tetragonal Li2PdH4 (P42/mnm) by r²SCAN → net spin moment 0.00 μ_B/atom
cubic Pa3P4 (I-43d) by r²SCAN → V/N 20.4 Å^3/atom [lab value: volume 20.00 Å³/atom (diffraction)]
CrB-type CaSi (Cmcm) by r²SCAN → solar absorptivity of a planar surface 63 %, −ε1/ε2 at 532 nm 0.00, reflectance (532 nm) 42 %, luminous transmittance in daylight (10 nm film) 33 %, reflectance contrast between polarisations at 532 nm 20 points
trigonal Li2AlO2F (P-3m1) by HSE06 → calculated minimum direct energy gap 8.74 eV